The (110) surface of Al2CuMn (space group P4/mmm) (thickness t = 8.0 Å) was studied in optB88-vdW (remark: doubtful: it includes the strain energy of another functional's geometry), where its surface formation energy equals 1.71 J m⁻².
An As_{C} center (site 1 of 4) in C4GeSi3 (space group P3m1) (1 out of 16) was studied in GGA-PBEsol (remark: doubtful), where its substitution energy equals 3.57 eV.
An ultrathin sheet of HfSSe (space group P3m1) (1L nanosheet) was studied in DFT-LDA (remark: doubtful), where its ionization energy equals 5.99 eV.
Within HSE06@PBE, the (100) surface of GeN2OSi (space group P2_1) (thickness t = 14.5 Å) is found to have an ionization energy of 7.76 eV.
Within GGA-PBEsol, a neutral V_{Sn} center in HfO4Sn (space group Cmmm) (+3% biaxial strain in the (001) plane ({001} in the parent tetragonal cell), 24-atom supercell) is found to have a total spin moment per cell of 3.983 Bohr magnetons and a largest local magnetic moment (spin contribution) of 0.642 Bohr magnetons.
Within GGA-PBE, NbTaTe8 (space group P422) is found to have a mass per unit volume of 7.063 g/cc, a mean nearest-neighbor separation of 2.900 Å, a unit cell dimension a of 6.628 Å, a cell parameter along the c axis of 6.929 Å, a mean bond length at the Nb site for 8-fold coordination of 2.901 Å and a mean bond length at the Ta site for 8-fold coordination of 2.900 Å.
Al6PSb5 (space group Cm) was studied in GGA-PBEsol (remark: doubtful: it includes the strain energy of another functional's geometry), where its formation enthalpy equals -0.17 eV/atom.
CoLaNi4 (space group Cmmm) was studied in GGA-PBEsol, where its mass per unit volume equals 8.729 g/cc, its mean nearest-neighbor separation equals 2.479 Å, its unit cell dimension a equals 4.988 Å, its b lattice parameter equals 8.420 Å, its cell parameter along the c axis equals 3.919 Å and its mean bond length at the Ni site for 6-fold coordination equals 2.431 Å.
An ultrathin sheet of C2CoN2S2 (space group C2/m) (1L nanosheet) was studied in r2SCAN+rVV10, where its ionization energy equals 5.15 eV.
Within GGA-PBEsol, a Fe_{W} center in a sheet of S2Se2VW (dopant: Fe, 16.7%) (remark: doubtful) is found to have an electronic DOS in a window of about ±0.4 eV centered on the Fermi energy of 0.398 states/eV per atom.
Within GGA-PBE, the (11-20) surface of SnGeTe2 (space group R3m) (6.4 Å film) is found to have an EA of 3.95 eV.
An ultrathin sheet of HfS4V (space group P2/m) (2-layer) was studied in LDA (VWN), where its calculated bandgap equals 0.00 eV.
The (11-20) surface of CuCrS2 (copper chromium disulfide) (space group R3m) (thickness t = 6.9 Å) was studied in HSEsol, where its ionization energy equals 5.71 eV.
Within PET-OMat-S (machine-learned potential), AgCl6CsInRb (space group F-43m) is found to have an atomic volume of 29.9 Å³ per atom.
Within PBE+D3, the (110) surface of CdLi3 (space group Fm-3m) (thickness t = 7.0 Å) is found to have a work function φ of 3.26 eV.
Within HSE06 hybrid DFT, a neutral La vacancy in ZnLa2TiO6 (space group R-3) (30-atom cell) (remark: doubtful: the moment doesn't fit the electron count, so bands are partly filled on this k-mesh) is found to have a calculated largest spacing between adjacent energy levels near the Fermi level of 3.444 eV, a calculated gap between the highest occupied and lowest unoccupied levels of 0.000 eV, a total spin moment per cell of 1.5 Bohr magnetons and a largest local magnetic moment (spin contribution) of 0.422 Bohr magnetons. As measured, undoped ZnLa2TiO6 (P21/c) has a band gap of 3.9 eV (powder, diffuse reflectance).
The (110) surface of CHfN2Zr2 (space group I4mm) (thickness t = 6.9 Å) was studied in DFT-LDA, where its electronic DOS in a window of about ±0.2 eV centered on the Fermi energy equals 0.226 states/eV per atom.
The (11-20) surface of GaInNSb (space group P3m1) (thickness t = 5.8 Å) was studied in r2SCAN meta-GGA, where its EA equals 4.63 eV.
Within HSE06@PBE, an ultrathin sheet of CdMoO6Te (space group P-42_1m) (2-layer) is found to have an EA of 4.32 eV.
The (11-20) surface of theta-tantalum(III) nitride (space group P-6m2) (thickness t = 7.3 Å) was studied in GGA-PBEsol, where its work function φ equals 4.48 eV. In the lab, TaN (phase not stated) shows a work function of 4.3 eV (film, approximate, gate metal).
Within PBE0@PBE, a neutral V_{Ga} center (site 1 of 2) in defect chalcopyrite cadmium selenogallate (space group I-4) (supercell size: 35 atoms) (remark: doubtful) is found to have a total spin moment per cell of 1 Bohr magnetons.
Within PET-OMat-S (machine-learned potential), a neutral V_{Cd} center (site 2 of 2) in Cd2S3Zn (space group Cmc2_1) (pure-element reservoirs, 24-atom supercell) is found to have a defect formation energy of 3.90 eV.
The (11-20) surface of InGaZnO4 (space group R3m) (8.2 Å film) was studied in DFT-LDA, where its EA equals 4.87 eV.
The (100) surface of AsIn2Sb (space group Pmn2_1) (thickness t = 9.1 Å) was studied in GGA-PBE, where its calculated minimum direct energy gap equals 0.730 eV. When InAs0.50Sb0.50 (alloy, zinc blende, F-43m) is measured, the band gap is 0.11 eV (film, 5 K, magneto-infrared transmission).
Cd2Hg6SSeTe6 (space group Pm) was studied in Stillinger-Weber (force field), where its atomic volume equals 31.8 Å³ per atom.
Within r2SCAN+rVV10, an ultrathin sheet of B2CSe (remark: doubtful) is found to have an ionization energy of 4.28 eV.
Within r2SCAN meta-GGA, a neutral V_{Mo} center (site 1 of 3) in Mo3SeTe7W (space group P3m1) (supercell size: 36 atoms) is found to have a total spin moment per cell of 0.000 Bohr magnetons and a largest local magnetic moment (spin contribution) of 0.000 Bohr magnetons.
Within GGA-PBEsol, the (010) surface of Ge2Si3Sn (space group Imm2) (H-passivated thin film, t = 4.0 Å) is found to have an EA of 3.29 eV.
Ru2Si3WZr3 (space group Amm2) was studied in PW91, where its formation enthalpy equals -0.82 eV/atom.
HfN2Zr (space group P2/m) was studied in PET-OMat-S (machine-learned potential), where its formation enthalpy equals -1.82 eV/atom.
Cd2Mg2S3Se (space group Cm) was studied in PET-OMAD-S (machine-learned potential), where its atomic volume equals 24.5 Å³ per atom.
Within GGA-PBE, Fe3GaO6 (space group R3) is found to have an electronic DOS in a window of about ±0.4 eV centered on the Fermi energy of 0.600 states/eV per atom, a spin polarization around the Fermi energy of -68.35 % and a largest local magnetic moment (spin contribution) of 3.750 Bohr magnetons.